Simulation summary

[PBE] NaCrSe₂ in R3̄m: net magnetization = 0.8 μB/atom; vs observed: saturation moment per atom 0.75 μB (single crystal, in a saturating field, 2 K, SQUID magnetometry)
[PBE] HfZrTiN₃ in P3m1, niobium atom occupying a hafnium lattice site, 1 of 4 replaced: unit cell dimension a = 3.160 Å, c-axis lattice parameter = 7.696 Å, doped-site bond distance d_avg, averaged over the 6 nearest neighbours = 2.256 Å, relative variation of the volume per atom = -0.730 %
[PET-OMat-S+D3(BJ) (machine-learned potential)] WMoS₃Te in P3m1, bismuth atom occupying a tellurium lattice site, 1 of 4 replaced: substitutional energy = 0.8 eV
[PET-MAD-S 1.6 (machine-learned potential)] La₂SSe₂ in P6̄m2: c44 = 8.19 GPa
[GFN1-xTB (tight binding)] Nb₄Se₇Te in P3m1, scandium atom occupying a niobium lattice site (site 4 of 4), 1 of 12 replaced: mean density of states in a window of roughly ±0.4 eV centred on EF = 1.134 states/eV per atom
[HSE06@PBE] alpha-BeBr₂, boron atom occupying a beryllium lattice site, 25% B substitution: cell spin magnetic moment = 1 Bohr magnetons, highest spin moment of any atom = 0.149 Bohr magnetons
[PBE] CoAs₂(001) slab in P2₁/c, slab thickness = 8.0 Å (remark: doubtful: it includes the strain energy of another functional's geometry): surface energy σ = 1.0 J m⁻²
[PBE] Ni3PtPd2Au2 in Fmm2: density = 13.92 g/cm^3, ⟨dNN⟩ = 2.652 Å, unit cell dimension a = 5.500 Å, lattice constant b = 8.929 Å, c-axis lattice parameter = 9.504 Å, average nearest-neighbor distance around Pt (CN = 12) = 2.761 Å